CHGNet 0.3.0 (machine-learned potential) predicts that Ca$_{2}$PH (P$\bar{6}$m2, hexagonal) (at a pressure of 6 GPa) has an average volume per atom of 24 A^3/atom. r2SCAN+D3(BJ) gives pyrochlore Lu2Zr2O7 (Fd-3m) (remark: without LO-TO splitting) a top zone-centre optical mode of 794 1/cm. SCAN gives YLuTa$_{2}$O$_{8}$ (P2, monoclinic) ((010) biaxial strain, ε = -2.4%) a harmonic mean of the directional hole effective masses of 2.093 m_0. Experimentally, CsPbI3 (Pnma) has a volume of 47.46 Å³/atom (295 K, diffraction). GGA-PBE gives alpha-CsPbI$_{3}$ an average volume per atom of 53 A^3/atom. SevenNet-l3i5 (machine-learned potential) predicts that Ba$_{2}$SnPbO$_{6}$ (P4/mmm, tetragonal) has a Hill-averaged shear modulus G$_{H}$ of 71.58 GPa, an isotropic Young's modulus in the Voigt–Reuss–Hill (VRH) scheme of 178.0 GPa, a C11 of 222.1 GPa, a C12 of 62.66 GPa, a C13 of 62.95 GPa and a C33 of 220.4 GPa. MACE-MPA-0 (machine-learned potential) predicts that ordered Sn$_{0.5}$Si$_{0.5}$O$_{2}$ (P$\bar{3}$m1, trigonal) has a C44 of 3.57 GPa and a Hill-averaged Poisson ratio of 0.425. Experimentally, CdS (F-43m) has a band gap of 2.42 eV (sphalerite, 298 K). HSE gives zinc-blende CdS a calculated band-gap energy of 2.2 eV. SCAN gives fluorite-type CoSi$_{2}$ (Fm$\bar{3}$m, cubic) a near-Fermi-level density of states (DOS, window half-width ≈ 0.2 eV) of 0.322 states/eV per atom and an average Fermi velocity of 7.881 10⁵ m/s. GGA-PBEsol predicts that Cu3Au-type MnPd$_{3}$ has a magnetization M of 1.1 μ_B/atom. In experiments on In0.5Ga0.5As (alloy, F-43m), the band gap is 0.72 eV (polycrystal, 300 K, direct, n = 5e16 to 2.5e18 cm-3, photoconductivity). PBE0 gives CuAu-I ordered In$_{0.5}$Ga$_{0.5}$As (P$\bar{4}$m2, tetragonal) a calculated band-gap energy of 0.0 eV. MACE-MPA-0 (machine-learned potential) predicts that ordered Cd$_{0.2}$Zn$_{0.8}$S (R3m, rhombohedral) has an average volume per atom of 21 A^3/atom. GGA-PBEsol predicts that ordered LiTa$_{0.5}$Nb$_{0.5}$O$_{3}$ (Amm2, orthorhombic) (remark: doubtful) has an electron effective mass of 2.63 m_0. PBE+D3(BJ) gives ordered GaSe$_{0.5}$S$_{0.5}$ (P3m1, trigonal) a length of lattice vector a of 3.693 Å, a lattice constant c of 31.31 Å, a density ρ of 4.498 g/cm^3, a nearest-neighbor distance averaged over all atoms of 2.417 Å, a shortest Se nearest-neighbour distance of 2.458 Å and a first-shell Se bond distance (max.) of 2.460 Å. PET-OMAD-S (machine-learned potential) predicts that Al2NbC3 (Immm) has a wavenumber of the lowest-lying optical phonon at the Brillouin zone centre (negative if imaginary) of 130.6 1/cm. DFT-LDA predicts that ordered SnS$_{0.5}$Te$_{0.25}$Se$_{0.25}$ (Pm, monoclinic) has an average volume per atom of 26 A^3/atom. In experiments on Cu (Fm-3m), the band gap is 0 eV (a metal, no gap). DFT-LDA gives hcp Cu (relaxed from P$\bar{3}$m1) a calculated band-gap energy of 0.0 eV.